Simulation summary

MgZnMo3O8 (space group P63mc) by r²SCAN → volume per atom 10.9 Å³/atom
BiIn4Te3 (space group R-3m) by r2SCAN+rVV10 → volume per atom 29.8 Å³/atom
brownmillerite In2Ba2O5 by r²SCAN → volume per atom 17.0 Å³/atom; vs expt.: volume = 16.97 Å³/atom (diffraction)
Nb3C2O2 (space group P-3m1, trigonal) by r²SCAN → volume per atom 11.8 Å³/atom